Computed values

1. CoF3 [I4/mcm]: r2SCAN+U volume 13.8 A^3/atom [experiment: CoF3 (R-3c): volume = 12.09 Å³/atom (diffraction)]
2. Ag2Au3In [Cmmm]: r2SCAN volume 18.1 A^3/atom
3. Ta3W2Ir [P4/mmm]: r2SCAN volume 16.6 A^3/atom
4. LaAsSe [I4/mmm]: r2SCAN+rVV10 volume 25.1 A^3/atom
5. Mg14CoSb [P-6m2]: r2SCAN volume 21.5 A^3/atom
6. NbMnAl2 [P4/mmm]: r2SCAN volume 15.6 A^3/atom
7. PuPt2In7 [I4/mmm]: r2SCAN volume 23.6 A^3/atom
8. ScNi12 [I4/mmm]: r2SCAN volume 11.5 A^3/atom
9. AgZn7Al12 [R-3]: r2SCAN volume 16.2 A^3/atom
10. Ba2Ag3AuGa4 [P-4m2]: r2SCAN volume 23.4 A^3/atom
11. Cs2NaCdF6 [Fm-3m]: r2SCAN volume 17.7 A^3/atom
12. ScAuIn [P-62m]: r2SCAN volume 20.4 A^3/atom
13. LaNiPdGe2 [P4/nmm]: r2SCAN volume 18.1 A^3/atom
14. LaNi2Pt3 [P6/mmm]: r2SCAN volume 16.8 A^3/atom
15. MnRh5Zn2 [I4/mmm]: r2SCAN volume 13.6 A^3/atom
16. ScNi3Zn2 [P6/mmm]: r2SCAN volume 13.6 A^3/atom
17. caesium hexachlorogermanate (Cs2GeCl6) [Fm-3m]: r2SCAN+rVV10 volume 29.0 A^3/atom [experiment: volume = 29.56 Å³/atom (diffraction)]
18. RbBa2USe5 [Immm]: r2SCAN+rVV10 volume 35.8 A^3/atom
19. CaY2Sn2 [P4/mbm]: r2SCAN volume 29.0 A^3/atom
20. spinel MgRh2O4 [Fd-3m]: r2SCAN volume 11.2 A^3/atom [experiment: volume = 11.08 Å³/atom (diffraction)]
21. Pb4CdTe5 [I4/mmm]: r2SCAN+rVV10 volume 33.0 A^3/atom
22. ordered CaTe0.25Se0.75 [P2/c]: r2SCAN+rVV10 volume 27.3 A^3/atom
23. Hf3MoRu2 [P4/mmm]: r2SCAN volume 17.3 A^3/atom
24. YbBe2Si2 [P4/nmm]: r2SCAN volume 14.2 A^3/atom
25. Hf2FeCo3 [R-3m]: r2SCAN volume 13.9 A^3/atom
26. Rb2MgHf2O6 [R-3]: r2SCAN volume 15.7 A^3/atom
27. FrGdHgSe3 [Cmcm]: r2SCAN+rVV10 volume 31.9 A^3/atom
28. Mg2Co5B4 [Fmmm]: r2SCAN volume 10.2 A^3/atom
29. Y4AuInO [Cmcm]: r2SCAN volume 23.9 A^3/atom
30. YIn2Al [P4/mmm]: r2SCAN volume 22.7 A^3/atom
31. LiTl2SnI5 [Cmc2_1]: r2SCAN+rVV10 volume 37.1 A^3/atom
32. Ti2WSn [P4/mmm]: r2SCAN volume 17.2 A^3/atom